Computed values

Experimentally, bulk YGe (Cmcm) has a band gap of 0 eV (metallic, no gap).
Task: estimate the optPBE-vdW result for the (100) surface of CrB-type YGe (Cmcm) (10.6 Å film).
Answer: calculated band gap Eg 0.00 eV

Task: estimate the DFT-r2SCAN result for a 2D sheet of NiTa2F12 (P-1) (2 monolayers).
Answer: magnetic moment 0.13 Bohr magnetons per atom

Task: estimate the TM result for MgAg2GeO4 (I-4) (remark: doubtful: it includes the strain energy of another functional's geometry).
Answer: enthalpy of formation -1.37 eV atom⁻¹

Task: estimate the DFT-r2SCAN result for Ca3Pd2 (R-3).
Answer: N(E) within ~0.4 eV of EF 0.405 states/eV per atom

As measured, bulk LaNbO4 (monoclinic fergusonite, C2/c) has a band gap of 4.35 eV (powder, UV-vis diffuse reflectance).
Task: estimate the DFT-HSE06 result for the (110) surface plane of LaNbO4 (Cmc2_1) (7.6 Å thick film).
Answer: calculated band gap Eg 5.02 eV

Q: What does DFT-r2SCAN give for manganese substituting for nickel (MnNi) in Ti4NiCu (P4/mmm) (1 out of 4)?
A: The N(E) within ~0.4 eV of EF is 0.771 states/eV per atom.

Q: What does HSEsol give for neutral hydrogen at an interstitial site (H_i) in CaLa2Bi9 (P4/mmm) (supercell size: 24 atoms)?
A: The N(E) within ~0.4 eV of EF is 0.454 states/eV per atom.

Q: What does DFT-PBEsol give for Sc4Co3Cu (P4/mmm)?
A: The volume per atom is 15.0 Å^3/atom.

Task: estimate the DFT-HSE06 result for the (110) surface plane of Co4Ga3Ge (P4/mmm) (6.0 Å thick film).
Answer: N(E) within ~0.2 eV of EF 0.190 states/eV per atom, spin polarization near the Fermi level 2.90 % and maximum atom-resolved spin moment 1.795 Bohr magnetons

Task: estimate the DFT-HSE06 result for the (010) surface of Ti3VC2N2 (Cm) (4.5 Å film).
Answer: N(E) within ~0.2 eV of EF 0.283 states/eV per atom

As measured, Ca3SiO (Pnma) has a volume of 20.98 Å³/atom (diffraction).
Task: estimate the DFT-PBEsol result for Ca3SiO (Pm-3m).
Answer: volume per atom 20.3 Å^3/atom

Task: estimate the DFT-PBEsol result for niobium substituting for tin (NbSn) in orthorhombic MgSnN2 (1 out of 8).
Answer: ΔE_sub -1.88 eV